r2SCAN meta-GGA run on Fe4Ge2B (I4/mcm, tetragonal) finished: total magnetic moment per atom = 1.4 μB per atom
r2SCAN+rVV10 run on LiVMoO6 (P21/m) finished: density ρ = 4.02 g/cm3, signed distance to the hull of all other phases (positive above) = 6 meV/atom, E_coh = 5.64 eV per atom
HSE06 hybrid DFT run on MgWO4 (P-43m) finished: theoretical minimum vertical gap between the valence and conduction bands = 6.38 eV, theoretical band gap including spin-orbit coupling = 6.14 eV, density ρ = 5.57 g/cm3, signed distance to the hull of all other phases (positive above) = 118 meV/atom [measured: MgWO4 (P2/c): band gap 4.95 eV (77 K, excitation threshold of thermally stimulated luminescence), density 6.89 g/cm³; MgWO4 (wolframite, monoclinic, P2/c): band gap 4.06 eV]
r2SCAN+rVV10 run on CsKAgNbS4 (Fdd2, orthorhombic) (remark: or more) finished: hole effective mass in the heaviest direction = 50 m_0
r2SCAN meta-GGA run on NiPt3Si4(211) (Pmn21, orthorhombic), treated as non-magnetic finished: γ_surf = 1.4 J m-2
DFT-LDA run on ScHf8TiN12 (C2/m), (011) surface finished: E_vac − EF = 3.3 eV
r2SCAN+rVV10 run on Hf6C5As2 (R-3m), (0001) surface finished: γ_surf = 0.2 J m-2
r2SCAN meta-GGA run on Ir6ZnAl5 (Immm, orthorhombic) finished: density ρ = 13.98 g/cm3, signed distance to the hull of all other phases (positive above) = -9 meV/atom, E_coh = 6.13 eV per atom, density of states at the Fermi energy = 0.11 per eV per atom
r2SCAN+U run on inverse trirutile Cr2MoO6 finished: formation enthalpy = -2.2 eV per atom
r2SCAN meta-GGA run on RbK3PO3N (P213, cubic) finished: shear modulus G = 5 GPa, Young's modulus (Y) = 14 GPa
r2SCAN+rVV10 run on NiCoCrNbO6 (Pna21, orthorhombic) finished: largest local moment = 2.37 Bohr magnetons, saturation magnetisation μ_0M_s = 0.00 T, magnetic energy difference ΔE = E_other − EFM (lowest-energy other order) = -35 meV per magnetic atom
r2SCAN meta-GGA run on LaNi7Pt48Zn7Al (F-43m, cubic) (remark: the magnetic order is undecided) finished: largest local moment = 1.22 Bohr magnetons, saturation magnetisation μ_0M_s = 0.16 T, Fermi-level spin polarization magnitude = 2 %
HSE06 hybrid DFT run on NaLi2Sr8Cu2Si4Cl5 (R-3m, rhombohedral) finished: theoretical minimum vertical gap between the valence and conduction bands = 0.34 eV
r2SCAN meta-GGA run on NaSr2Y3Ag3Te9 (Pnma), (100) surface finished: γ_surf = 0.4 J m-2
r2SCAN meta-GGA run on Ti3Pt25 (P2/m) finished: density ρ = 19.57 g/cm3, E_coh = 6.00 eV per atom, density of states at the Fermi energy = 0.994 per eV per atom
PBEsol against the same mixture relaxed again run on Ba3In2N4 (C2/c, monoclinic), compare: mixture finished: energy above the competing phase assemblage at the GGA-PBEsol level = 258 meV/atom
HSE06 hybrid DFT run on Tl2Ta4O11 (C2/c) finished: theoretical band gap including spin-orbit coupling = 3.10 eV, signed distance to the hull of all other phases (positive above) = 26 meV/atom
r2SCAN+rVV10 run on RbCu(OH)4 (Amm2) finished: total magnetic moment per atom = 0.0 μB per atom
r2SCAN+rVV10 run on LaBi6SbS12 (P21/m, monoclinic) finished: total magnetic moment per atom = 0.0 μB per atom
r2SCAN+U+rVV10 run on Na2MoO4 (sodium molybdate) (Fd-3m, cubic) finished: total magnetic moment per atom = 0.0 μB per atom
r2SCAN, against HSE06's band edges run on La2Pd2O7 (Fd-3m, cubic), N on the O site finished: donor ionization energy = 1.09 eV, depth of the deepest CTL from the closest band edge = 0.96 eV
r2SCAN meta-GGA run on LiAlF4 (P21/c), (001) surface finished: γ_surf = 0.7 J m-2
r2SCAN meta-GGA run on Tb3Ni4P4(103) (Immm, orthorhombic), treated as non-magnetic finished: γ_surf = 1.5 J m-2
r2SCAN meta-GGA run on Zr4MnBi2 (I4/mcm), neutral Zr vacancy, Zr-rich finished: E_form = 2.4 eV
r2SCAN meta-GGA run on W32Mo2N35 (Cmmm, orthorhombic) finished: average volume per atom = 12 Å3/atom
HSE06 hybrid DFT run on SrMn2F6 (P-31m, trigonal) finished: formation enthalpy = -3.3 eV per atom
r2SCAN+rVV10 run on SbP (antimony phosphide) (P2/m, monoclinic) finished: shear modulus G = 22 GPa, Young's modulus (Y) = 54 GPa
DFT (PBEsol) run on Mn15Ni47BeB (Imm2, orthorhombic) finished: density ρ = 8.81 g/cm3, signed distance to the hull of all other phases (positive above) = 33 meV/atom, density of states at the Fermi energy = 1.07 per eV per atom
r2SCAN meta-GGA run on Ce2Hf5N9 (C2/m, monoclinic), neutral vacant N site, in the nitrogen-rich limit finished: E_form = 2.9 eV
r2SCAN+rVV10 run on Ga38As33 (P31m, trigonal) finished: average volume per atom = 22 Å3/atom
r2SCAN meta-GGA run on Li2CuGaAl2Ge6N12(010) (Pc, monoclinic) finished: γ_surf = 1.8 J m-2
r2SCAN0 run on Ba26TmO26N (I4mm, tetragonal) finished: average volume per atom = 21 Å3/atom